- tantalum nickel silicide Ta3Ni6Si2 in Im-3m: r²SCAN density 11.53 g/cm³, formation energy with respect to competing phases 69 meV/atom, cohesive energy 6.04 eV/atom, DOS at the Fermi level 0.68 per eV per atom
- Mg3Zr intermetallic in Pm-3m: r²SCAN heat of formation 0.03 eV/atom
- baddeleyite-type TiO2: r²SCAN volume 9.7 Å³/atom [measured: volume = 8.68 Å³/atom (diffraction)]
- CrAl intermetallic in Cmmm, spin polarization neglected: r²SCAN density 5.14 g/cm³, cohesive energy 3.44 eV/atom, DOS at the Fermi level 0.66 per eV per atom
- iron molybdenum oxide Fe2Mo3O8 in R3m: r²SCAN+U density 5.78 g/cm³, formation energy with respect to competing phases 192 meV/atom [measured: Fe2Mo3O8 (kamiokite, P63mc): density = 5.96 g/cm³ (measured specific gravity)]
- lutetium chromium oxide LuCrO3 in R3c: HSE band gap narrowing due to parallel spin alignment (HSE06) 0.43 eV, HSE06 band gap Eg for ferromagnetic ordering 4.18 eV
- Ni3PaS4 in Pm-3n: r²SCAN calculated band-gap energy 0.00 eV
- Nb3Co intermetallic in Pm-3n: r²SCAN volume 16.3 Å³/atom
- K3BF6 in Fm-3m: HSE calculated direct gap Eg^dir 8.61 eV, density 2.86 g/cm³, formation energy with respect to competing phases 342 meV/atom
- thallium lanthanum bromide Tl3LaBr6 in Pmc21: GGA-PBE density 5.65 g/cm³, formation energy with respect to competing phases 31 meV/atom, cohesive energy 3.16 eV/atom
- silver gold phosphide Ag3AuP6 in P-1: HSE calculated band-gap energy 0.78 eV
- NbGeSb in P4/nmm: r²SCAN volume 19.1 Å³/atom